Calculated properties

- Hf1 O8 Ti2 W1 (Cmm2): PBE lattice parameter a 6.658 Å, unit cell dimension b 6.771 Å, c lattice constant 6.113 Å
- Pd1 Pt1 Si1(110) surface (F-43m), 6.1-Å-thick slab: PBE vacuum work function 4.86 eV
- yttrium niobate (YNbO4) (P2/c), (001) facet, 7.9-Å-thick slab: PBEsol mean distance to the closest neighbouring atom 1.933 Å, extent of the slab's atomic coordinates along the surface normal 7.205 Å, separation of the closest pair of atoms 1.832 Å
- TaMoN2 (P-3m1), neutral N vacancy, 36-atom cell, from the pure elements: PBEsol defect formation energy 2.91 eV
- CdO (Fm-3m), (110) surface, 8.5 Å film: PBE vacuum work function 4.80 eV
- silver (Ag): SCC-DFTB (tight binding) electronic density of states near the Fermi level (within about 0.2 eV) 0.338 states/eV per atom, Fermi velocity averaged over the Fermi surface 11.65 10⁵ m/s
- NaNbO3 (R3c): PBE cell volume per atom 12.3 Å3/atom; vs experiment: volume 11.93 Å³/atom (84 K, diffraction)
- Ge1 Si1 (Imm2): PET-MAD-S 1.6 (machine-learned potential) cell volume per atom 21.4 Å3/atom
- Cd1 Hg3 Se8 Zn4 (R3m): MACE-MPA-0 (machine-learned potential) single-crystal elastic constant C44 14.39 GPa, maximum zone-centre vibrational frequency of the computational cell 191.9 cm-1, ΔE_mix vs. R3m CdZnSe2 and R3m HgZnSe2 0.285 meV atom⁻¹, νH 0.339, longitudinal wave velocity of the polycrystalline aggregate 3.329 km/s, vt (polycrystal) 1.642 km/s
- As1 Ga1 In1 Sb1 (R3m): LDA electronic density of states near the Fermi level (within about 0.4 eV) 0.131 states/eV per atom
- AlCu2InO4 (P-3m1), neutral In vacancy, 32-atom cell: r2SCAN total spin moment ms of the cell 3 μ_B, max. atomic spin moment ms 0.244 μ_B
- Hg4 Pt1 (Im-3m), point defect V_Pt^×, Hg-rich environment, 25 atoms per supercell: PBE defect formation energy 1.13 eV
- Ti2Mo3 (C2/m), (100) surface, 6.3 Å film: PBEsol surface formation energy 2.56 J m⁻²
- Pt2 Th1 (Fd-3m), point defect Sr_Th, 1 out of 8: r2SCAN substitutional energy 0.16 eV
- Ge1 N4 Si2 (R3m): r2SCAN computed maximum gap around the Fermi energy 3.154 eV, computed E_LUMO − E_HOMO 3.154 eV
- Ir1 Ru1(11-20) surface (R-3m), 6.8-Å-thick slab: PET-OMAD-S (machine-learned potential) surface formation energy 3.20 J m⁻²
- V3CrTe6 (R-3): PBE (remark: doubtful: the cell and its end members may not have kept one structure) ΔE_mix vs. R-3 V2Te3 and R-3 Cr2Te3 -3.726 meV atom⁻¹
- ZrMoN2 (P-6m2), (11-20) surface, 9.0 Å film: PET-MAD-S 1.6 (machine-learned potential) surface formation energy 1.73 J m⁻²
- Ga1 N3 Sc2(100) surface (Cmc2_1), 5.4-Å-thick slab: PBEsol valence band maximum below the vacuum level 3.16 eV
- Al5 Cu2 Ni2 Pt1 (P3m1): AM05 electronic density of states near the Fermi level (within about 0.4 eV) 0.314 states/eV per atom
- MnP-type cobalt arsenide: r2SCAN+rVV10 electronic density of states near the Fermi level (within about 0.4 eV) 0.430 states/eV per atom, spin polarisation of the electronic states near the Fermi level 24.63 %, max. atomic spin moment ms 0.375 μ_B
- Co1 Ru1 Sb2 Si2 (R3m), point defect Ru_Sb^× (next to 1 Co, 3 Ru and 6 Si), cell size N_atoms = 24: PBEsol electronic density of states near the Fermi level (within about 0.4 eV) 0.469 states/eV per atom
- As1 Br1 Zn2(11-20) surface (R3m), 8.1-Å-thick slab: HSE06 computed min. direct gap 2.111 eV
- Al1 N3 Sc2(110) surface (I4/mmm), 4.4-Å-thick slab: PBE computed min. direct gap 1.123 eV
- CoNi4Al3Si2 (Amm2): MACE-MPA-0 (machine-learned potential) arithmetic mean of the Voigt and Reuss shear moduli 52.50 GPa, Young's modulus E in the Hill approximation 143.7 GPa, maximum zone-centre vibrational frequency of the computational cell 358.2 cm-1, ΔE_mix vs. Cmmm CoNi4Al5 and Cmmm CoNi4Si5 -41.76 meV atom⁻¹, νH 0.368, longitudinal wave velocity of the polycrystalline aggregate 6.357 km/s
- CuSiO3 (Pmma), sheet, 1 layer: PBE+D3(BJ) (remark: not the ground state) formation energy per atom -1.72 eV/atom
- CuAl2SiN4 (P-6m2), (11-20) surface, 6.3 Å film: PBEsol surface formation energy 1.83 J m⁻²
- nickel monosilicide (NiSi), (001) film, around 14 angstroms thick, outermost nickel swapped out for platinum: LDA electronic density of states near the Fermi level (within about 0.2 eV) 0.333 states/eV per atom
- Ru2 S1 Sb2 Te1(001) surface (P2_1), 12.0-Å-thick slab: HSE06 computed min. direct gap 0.195 eV
- vanadium(III) oxyfluoride (VOF) (Pmmn), sheet, 2-layer: SevenNet-l3i5+D3(BJ) (machine-learned potential) cleavage energy 0.61 J m⁻²
- Mo2 S5 Se3 W2 (P3m1), point defect I_Se (site 2 of 3), 16.7% I doping: PBE+D3(BJ) lattice parameter a 3.205 Å, c lattice constant 24.91 Å, average of the 3 shortest interatomic distances from the doping site 2.832 Å, lattice volume change on a per-atom basis 1.539 %
- boron nitride (BN) (P-6m2), sheet, 3-layer: rSCAN EA 1.14 eV; vs experiment: BN (cubic, F-43m): electron affinity -0.3 eV